| crystal | space group | system | experimental value | method | remark | result |
|---|---|---|---|---|---|---|
| Ti<sub>3</sub>VC<sub>2</sub>Si<sub>2</sub> | No. 25 | - | - | HSE06 hybrid DFT | - | calculated band gap 0.0 eV |
| CdBeSeTe | No. 25 | +1.5% axial strain in the [001] direction | - | GLLB-SC | - | calculated band gap 1.8 eV |
| InAlZnO<sub>4</sub> | No. 74 | - | - | r2SCAN+D4 | - | static permittivity 10 |
| Ti<sub>2</sub>LiAs<sub>3</sub> | No. 115 | - | - | OFR2 | - | density of states within about 0.2 eV of the Fermi level 0.425 states/eV per atom |
| Ca2Y2AgAuTe6 | Amm2 | +1% biaxial strain in the (001) plane | - | PET-OMat-S+D3(BJ) (machine-learned potential) | - | volume 28 Å³/atom |
| Al2ScGaN4 | R3m | - | - | HSE06 hybrid DFT | - | calculated smallest direct gap 3.582 eV |
| chalcopyrite beryllium silicon nitride | - | - | BeSiN2 (Pna21): volume 8.36 Å³/atom (diffraction) | PET-MAD-S 1.6 (machine-learned potential) | - | volume 8 Å³/atom |
| Ag<sub>8</sub>TeF<sub>6</sub> | No. 148 | - | - | SevenNet-0 (machine-learned potential) | - | energy of formation -0.9 eV/atom |
| Ti<sub>3</sub>Y | No. 194 | - | - | HSE06 hybrid DFT | - | density of states within about 0.2 eV of the Fermi level 0.776 states/eV per atom |
| Zr6GaSb | Pm-3 | - | - | LAK | - | energy of formation -0.3 eV/atom |
| KGaGeS4 | I-4 | - | - | PBEsol+D3(BJ) | - | volume 24 Å³/atom |
| Cs2K2Cu3Ag | Pmm2 | - | - | r2SCAN+SOC | - | density of states within about 0.4 eV of the Fermi level 0.359 states/eV per atom; energy of mixing from Cs4Cu3Ag and K4Cu3Ag in the Pmm2 structure 14.66 meV/atom |
| NaRhF6 | R-3 | -2.4% biaxial strain in the (0001) plane | - | DFT-LDA | - | density of states within about 0.2 eV of the Fermi level 0.846 states/eV per atom; spin polarisation near the Fermi level -99.80 %; largest spin moment on one atom 1.152 μB |
| L10 CoPt | P4/mmm | -2% uniaxial strain along [001] | - | MEAM (force field) | - | energy relative to the unstrained cell 2.459 meV/atom; uniaxial stress, positive in tension -2.878 GPa |
| Ag<sub>2</sub>V | No. 63 | - | - | r2SCAN meta-GGA | not the ground state | density of states within about 0.2 eV of the Fermi level 0.773 states/eV per atom; spin polarisation near the Fermi level 28.24 %; largest spin moment on one atom 2.420 μB |
| NbZr<sub>3</sub>N<sub>4</sub> | No. 25 | - | - | r2SCAN meta-GGA | - | volume 12 Å³/atom |
| BaB<sub>2</sub>PbO<sub>6</sub> | No. 148 | - | - | r2SCAN meta-GGA | - | lattice constant a 5.111 Å; lattice constant c 18.20 Å; density 5.591 g/cm³; mean distance to the nearest neighbour 1.589 Å; shortest distance from Ba to its first shell of neighbours 2.701 Å; longest distance from Ba to its first shell of neighbours 2.701 Å |
| In<sub>2</sub>ZrSi | No. 139 | - | - | DFT (PBEsol) | without LO-TO splitting | top optical phonon 240 cm-1 |
| NiPdSi<sub>2</sub> | No. 25 | - | - | BLYP | - | volume 14 Å³/atom |
| ordered Na<sub>0.5</sub>Li<sub>1.5</sub>Se | No. 115 | - | - | TASK | - | hole mass (harmonic mean over directions) 0.894 m_e |
| TiSi3C4 | P3m1 | at 7.5 GPa | - | r2SCAN meta-GGA | - | volume 11 Å³/atom |
| Ti<sub>5</sub>HfC<sub>3</sub>N<sub>3</sub> | No. 99 | - | - | HSE06 hybrid DFT | - | energy of formation -1.4 eV/atom |
| In<sub>2</sub>Cu<sub>4</sub>TiZr | No. 123 | - | - | r2SCAN meta-GGA | - | density 8.287 g/cm³; mean distance to the nearest neighbour 2.702 Å; lattice constant a 4.442 Å; lattice constant c 6.324 Å; mean distance from the Zr site to its 8 nearest neighbours 2.778 Å |
| SnPdAu | No. 129 | - | - | vdW-DF-C09 | - | volume 19 Å³/atom |
| GaTa<sub>2</sub>B | No. 160 | - | - | DFT (PBEsol) | - | energy of formation -0.5 eV/atom |
| BiLaO<sub>2</sub>Cl<sub>2</sub> | No. 99 | - | - | PET-OMAD-S (machine-learned potential) | - | elastic constant C44 22.64 GPa; Poisson's ratio (Hill average) 0.301; longitudinal speed of sound in a polycrystal 3.654 km/s; transverse speed of sound in a polycrystal 1.948 km/s; elastic Debye temperature 243.4 K |
| La<sub>4</sub>SeS<sub>3</sub>F<sub>4</sub> | No. 42 | - | - | DFT (PBEsol) | - | calculated band gap 1.4 eV |
| BeNaSb | No. 194 | - | - | DFT (PBEsol) | - | energy of formation -0.2 eV/atom |
| AlB<sub>3</sub>N<sub>3</sub>Sb | No. 160 | - | - | MACE-MPA-0 (machine-learned potential) | - | energy of formation -0.2 eV/atom |
| GaW<sub>4</sub>GeC<sub>2</sub> | No. 187 | - | - | DFT-LDA | - | density of states within about 0.2 eV of the Fermi level 0.463 states/eV per atom |
| ZrCuSn | P63mc | - | - | HSE06 hybrid DFT | - | volume 19 Å³/atom |
| In<sub>2</sub>Sb<sub>2</sub>TeSe<sub>5</sub> | No. 6 | - | - | PET-MAD-S 1.6 (machine-learned potential) | doubtful: it includes the strain energy of another functional's geometry | energy of mixing from InSbTe3 and InSbSe3 in the R3m structure 20.47 meV/atom |